Computed values

1. wurtzite InP (P63mc), +0.8% uniaxial strain along [1-100]: Vashishta (force field) V/N 25.9 Å³/atom [observed: unstrained InP (F-43m): volume 25.03 Å³/atom (diffraction)]
2. scandium(III) nitride (Fm-3m, #225), lattice fixed to that of TiN: DFT-r2SCAN (remark: without LO-TO splitting) highest optical phonon frequency at Γ 461 cm^-1 [observed: ScN (Fm-3m): highest zone-centre phonon 340.7 cm⁻¹ (film, spectroscopic ellipsometry)]
3. SrMgSe2 (R-3m): DFT (LDA) calculated smallest direct gap 2.121 eV
4. Fe5Ni3 (Cmmm), +2.4% biaxial strain in the (100) plane, other dimensions held: SevenNet-l3i5 (machine-learned potential) energy relative to the unstrained structure 17.11 meV per atom, mean in-plane stress σ_∥ (positive = tensile) 9.819 GPa